Calculated properties

BaTiSi3O9 (P-6c2); optB86b-vdW; C33 211 GPa; C44 54.5 GPa; C66 59.3 GPa
monoclinic Cu2GeS3 (Cc); r²SCAN+D3; C33 149 GPa; C44 30.9 GPa; C66 42.9 GPa
Fe3Si (Fm-3m); revPBE+D3; C33 311 GPa; C44 172 GPa; C66 172 GPa [experiment: C44 135 GPa (single crystal, 293 K, ultrasonic)]
L12 ZrRh3 (Pm-3m); AM05; C33 356 GPa; C44 164 GPa; C66 164 GPa
HoPO4 (I41/amd); DFT-r2SCAN; C33 392 GPa; C44 81.4 GPa; C66 19.9 GPa
NbFeSb half-Heusler; vdW-DF3-opt2; C33 324 GPa; C44 66.7 GPa; C66 66.7 GPa
cubic ScF3; DFT-PBEsol; C33 253 GPa; C44 18.4 GPa; C66 18.4 GPa
epsilon-FeSi (P213); BLYP; C33 287 GPa; C44 134 GPa; C66 134 GPa [experiment: C44 125.2 GPa (single crystal, 300 K)]
CaZn2 (Imma); AM05; C33 72.9 GPa; C44 23.8 GPa; C66 17.6 GPa
hP12-WB2 (P63/mmc); optB88-vdW; C33 642 GPa; C44 207 GPa; C66 217 GPa
awaruite (FeNi3); vdW-DF2; C33 220 GPa; C44 91.3 GPa; C66 91.3 GPa [experiment: C44 124 GPa (298 K)]
Mn7SiO12 (I41/acd); PBE+U; C33 262 GPa; C44 51.2 GPa; C66 19.6 GPa
Ti3GeC2 (P63/mmc); DFT (LDA); C33 365 GPa; C44 153 GPa; C66 145 GPa
MnV2O4 (Fd-3m); DFT-r2SCAN; C33 215 GPa; C44 66.0 GPa; C66 66.0 GPa
layered perovskite Sr2RuO4 (I4/mmm); DFT-PBEsol; C33 257 GPa; C44 64.3 GPa; C66 59.5 GPa [experiment: C33 257.2 GPa (tetragonal layered perovskite, single crystal, 4 K, resonant ultrasound spectroscopy), C44 69.5 GPa (tetragonal layered perovskite, single crystal, 4 K, resonant ultrasound spectroscopy), C66 65.5 GPa (tetragonal layered perovskite, single crystal, 4 K, resonant ultrasound spectroscopy)]
cadmoselite (CdSe); DFT-PBE; C33 73.3 GPa; C44 12.7 GPa; C66 13.9 GPa [experiment: C33 84.3 GPa (hexagonal, single crystal, 298 K), C44 13.4 GPa, C66 14.4 GPa (wurtzite, single crystal)]
rutile NiF2 (P42/mnm); BEEF-vdW; C33 187 GPa; C44 39.4 GPa; C66 81.2 GPa [experiment: C33 220.8 GPa (300 K, ultrasonic pulse superposition), C44 46.5 GPa (300 K, ultrasonic pulse superposition), C66 99.4 GPa (300 K, ultrasonic pulse superposition)]
cubic CdF2; vdW-DF3-opt2; C33 178 GPa; C44 20.4 GPa; C66 20.4 GPa [experiment: C44 22 GPa (fluorite, single crystal, 295 K)]
auricupride (Cu3Au); AM05; C33 214 GPa; C44 83.9 GPa; C66 83.9 GPa [experiment: C44 68 GPa (L1_2, single crystal, 298 K)]
rock-salt CaO (Fm-3m); vdW-DF-cx; C33 232 GPa; C44 76.3 GPa; C66 76.3 GPa [experiment: C44 81 GPa (NaCl type, single crystal, 298 K, adiabatic)]
hexagonal La2O3 (P-3m1); SCAN; C33 135 GPa; C44 63.4 GPa; C66 44.0 GPa
triclinic CuWO4 (P-1); optB86b-vdW; C33 180 GPa; C44 71.2 GPa; C66 72.0 GPa
sillenite-type Bi12TiO20; PBE+D3; C33 122 GPa; C44 25.3 GPa; C66 25.3 GPa [experiment: C44 24 GPa (295 K)]
ZrSi2 (Cmcm); BEEF-vdW; C33 281 GPa; C44 108 GPa; C66 111 GPa